r²SCAN gives β-N4Si3 [P63/m] a length of lattice vector a of 7.604 Å and a lattice parameter c of 2.905 Å. When it is measured, a = 7.604, c = 2.908 Å (β, hexagonal).
r2SCAN+SOC gives the (001) surface of HfTi5In6 [Immm] (6.3 Å film) a WF of 4.14 eV.
HSE12s predicts that the (110) surface of Cs2ThH2S4 [P-1] (6.5 Å film) has an ionization energy of 5.30 eV.
HSE06+D3(BJ) gives Ga2SeTe [C2/m] a calculated direct gap E_g,dir of 1.361 eV and a hole conductivity effective mass (directional harmonic mean) of 0.315 m0. Experiment gives GaTe0.5Se0.5 (alloy, monoclinic, C2/m) a band gap of 1.8 eV (nanostructure, photoluminescence).
PET-OMat-S (machine-learned potential) predicts that Pd_Pt in L12 CrPt3 (1/24 substitution) has a substitution energy E_sub of 0.17 eV.
HISS gives the (001) surface of Cl3RbSr [Pnma] (7.6 Å thin film) a calculated band-gap energy of 6.42 eV.
r²SCAN gives neutral V_O in A-site-ordered perovskite Cu3Fe4LuO12 (relative to the pure elements, supercell of 40 atoms) (remark: doubtful) a formation energy E_f of 2.47 eV.
r²SCAN predicts that As_S in Li2PbS2Se2Sn [C2] (1/8 substitution) has a cell spin magnetic moment of 1 μB and a highest spin magnetic moment among all atomic sites of 0.398 μB.
GLLB-SC predicts that Ga2GeS [I-42d] (remark: doubtful) has a hole conductivity effective mass (directional harmonic mean) of 0.269 m0.
HISS predicts that the (11-20) surface of Cu6InSn [P-6m2] (10.9 Å thin film) (remark: doubtful) has a WF of 4.17 eV.
PBEsol+DMFT predicts that AuBaNiP [P4/nmm] has a largest paramagnetic-state d-shell local moment at long times of 0.087 μB, a largest instantaneous d-shell magnetic moment of 0.991 μB and a quasiparticle mass renormalisation of 1.157.
PBEsol+DMFT predicts that C15 GdNi2 has a largest paramagnetic-state d-shell local moment at long times of 0.049 μB and a largest instantaneous d-shell magnetic moment of 1.025 μB.